Calculations on YbSe in Fm3̄m (cell parameters taken from YbS) with DFT-PBE (remark: 4f levels left out) yield a direction-averaged hole mass mh (harmonic mean) of 0.308 m_e.

Calculations on Nb₄BPO₂ in P3̄m1 with DFT-PBE yield an atomic volume of 12.8 Å^3/atom.

With optB86b-vdW, we obtain for Sn₂Rb₂H₅Br in P4/mmm (under 2 GPa) (remark: doubtful) a D(E) averaged from about 0.2 eV below to about 0.2 eV above EF of 0.059 states/eV per atom.

Calculations on GeSi₂O₆ in C222 (under 3 GPa) with DFT-PBEsol yield a maximum first-shell bond length around silicon of 1.623 Å and a volumetric change of -2.553 %.

Calculations on Sn₂Zn₃MgSi₂N₈ in C2 (uniaxial strain ∥ [100]: -1.2%) with DFT-PBE yield a maximum first-shell bond length around tin of 2.079 Å and a mean lateral strain ε_lat of 0.334 %.

With HSE06@PBE, we obtain for MgZnO2 in P3m1 (at 1.5 GPa) a computed Eg^dir of 3.625 eV. As measured, MgZnO2 (alloy, P63mc) has a band gap of 4.5 eV (film).

Calculations on Pr2O3 in P-3m1 (+1.5% uniaxial strain along [1-100]) with DFT-PBEsol yield a cell length a of 3.816 Å, a c-axis length of 5.836 Å, a mass per unit volume of 7.527 g/cm³, a mean distance to the closest neighbouring atom of 2.342 Å, a shortest center-to-vertex distance in the Pr coordination polyhedron of 2.282 Å and a maximum first-shell bond length around praseodymium of 2.660 Å. When unstrained Pr2O3 (A-type (hexagonal La2O3 type), P-3m1) is measured, a = 3.85, c = 6 Å. When unstrained Pr2O3 (hexagonal, P-3m1) is measured, the density is 7.07 g/cm³.

With PET-OMat-S (machine-learned potential), we obtain for ZrHfC₂ in R3̄m (uniaxial strain ∥ [11̄00]: -3.6%) a total energy per atom referenced to zero strain of 20.94 meV atom⁻¹ and a uniaxial tensile stress (negative in compression) of -14.88 GPa.

With DFT (LDA), we obtain for L21 AlCo₂Cr a magnetic moment of 0.75 μ_B/atom. As measured, it has a saturation moment per atom of 0.325 μB (low temperature compared to Tc, SQUID magnetometry).

With PET-OMat-S (machine-learned potential), we obtain for PdSe in P4₂/mmc an atomic volume of 22.6 Å^3/atom. When PdSe (P42/mbc) is measured, the volume is 19.50 Å³/atom (153 K, diffraction).

Calculations on TaSbO₅ in Pm (uniaxial strain ∥ [010]: +1.2%) with HSE06@PBE yield a computed Eg^dir of 3.095 eV.

With DFT-r2SCAN, we obtain for GaInZnTe₄ in C2 (biaxial ε∥ = -1.5%, (001) plane) an atomic volume of 31.6 Å^3/atom.

Calculations on Ruddlesden-Popper Sr2HfO4 in I4/mmm (-1% uniaxial strain along [100]) with DFT-PBE yield a computed VBM–CBM gap of 3.73 eV.

Calculations on Co₆MoW in P6̄m2 (+3% [112̄0] uniaxial strain, lateral dimensions fixed) with DFT-PBE yield a mean distance to the closest neighbouring atom of 2.514 Å, a shortest center-to-vertex distance in the Co coordination polyhedron of 2.498 Å and a maximum first-shell bond length around cobalt of 2.713 Å.

Calculations on PtHfSe₄ in C2/m (biaxial ε∥ = +2%, (100) plane) with r2SCAN+rVV10 (remark: doubtful: two programs disagree under rev-vdW-DF2) yield a cell length a of 13.40 Å and a lattice strain Δd/d0 of the (100) planes of -1.621 %.

With DFT-PBE, we obtain for K2Te in Fm-3m a computed VBM–CBM gap of 2.18 eV.

Calculations on SnZnO₃ in C2/m (uniaxial strain ∥ [010]: +1.2%) with DFT-PBEsol yield a cell length a of 12.77 Å, a b lattice parameter of 3.273 Å, a c-axis length of 6.053 Å, a mass per unit volume of 6.282 g/cm³, a mean distance to the closest neighbouring atom of 1.959 Å and a shortest center-to-vertex distance in the O coordination polyhedron of 1.914 Å.

Calculations on Al₅In in C2/m with SevenNet-0 (machine-learned potential) (remark: doubtful: it relaxed to a cell whose proportions differ from the given one's by over 8%) yield a GH of 11.98 GPa and an E_VRH of 33.29 GPa.

Calculations on Bi₂AgLiO₆ in R32 with MACE-MPA-0 (machine-learned potential) yield an atomic volume of 13.6 Å^3/atom.

Calculations on Mo4S5Se3 in Pm with PBE+D3(BJ) yield a computed VBM–CBM gap of 0.71 eV.

With DFT-r2SCAN, we obtain for Al₃Ga₃In₂N₈ in Pm (biaxial ε∥ = -1%, (001) plane) a computed VBM–CBM gap of 1.43 eV.

Calculations on Ni₅PtCoFe₇ in P4mm with PET-OMat-S (machine-learned potential) yield a formation enthalpy of -0.05 eV/atom.

With PET-OMat-S+D3(BJ) (machine-learned potential), we obtain for trigonal Te (-4.5% [11̄00] uniaxial strain, lateral dimensions fixed) (remark: without LO-TO splitting) a highest phonon wavenumber at q = 0 (without LO–TO splitting) of 142 cm^-1. In experiments on unstrained Te (hexagonal (trigonal) tellurium, P3121), the highest zone-centre phonon is 141.1 cm⁻¹ (Raman).

With DFT-PBEsol, we obtain for Al₂LiNaO₄ in C222₁ a cell length a of 7.229 Å, a b lattice parameter of 7.680 Å, a c-axis length of 6.676 Å, a mass per unit volume of 2.650 g/cm³ and a mean distance to the closest neighbouring atom of 1.849 Å.

With PET-OMAD-S+D3(BJ) (machine-learned potential), we obtain for WSeS in Cm (biaxial ε∥ = -1%, (001) plane) a total energy per atom referenced to zero strain of 3.379 meV atom⁻¹ and an average in-plane stress (tensile positive) of -3.062 GPa.

Calculations on a freestanding sheet of Sn₄S₅Se₃ (-1% in-plane uniaxial strain perpendicular to the shortest lattice vector) with HSEsol yield a computed VBM–CBM gap of 1.66 eV.

Calculations on Pt₃Fe in P4/mmm with DFT-PBEsol yield a magnetic moment of 0.00 μ_B/atom. Experiment gives Fe0.25Pt0.75 (alloy, Fm-3m) a saturation moment per atom of 0.94 μB (4.2 K, magnetization).

Calculations on CdHgOSe in P3m1 with DFT-PBEsol yield a D(E) averaged from about 0.2 eV below to about 0.2 eV above EF of 0.200 states/eV per atom and a mean Fermi speed of 2.402 10⁵ m/s.

Calculations on Al₂GaInN₄ in I4̄ (uniaxial strain ∥ [100]: +1.2%) with DFT (LDA) yield a total energy per atom referenced to zero strain of 0.827 meV atom⁻¹ and a uniaxial tensile stress (negative in compression) of 1.977 GPa.

Calculations on high tridymite (SiO₂) (under 4 GPa) with DFT-r2SCAN yield a cell length a of 5.194 Å, a c-axis length of 8.472 Å, a mass per unit volume of 2.016 g/cm³, a mean distance to the closest neighbouring atom of 1.590 Å and a shortest Si nearest-neighbor distance of 1.589 Å. Experimentally, SiO2 (high tridymite, P63/mmc) at ambient pressure has a density of 2.2 g/cm³ (given as specific gravity). Experimentally, SiO2 (α-tridymite, P63/mmc) at ambient pressure has a = 5.01, c = 8.18 Å (hexagonal cell).

Calculations on VTiO₄ in Cmmm (cell parameters taken from TiNbO₄) with DFT-PBE yield a magnetic moment of 0.17 μ_B/atom.

With PET-MAD-S 1.6 (machine-learned potential), we obtain for rock-salt BaS in Fm3̄m an atomic volume of 33.1 Å^3/atom. Measurements on it find a volume of 32.58 Å³/atom (diffraction).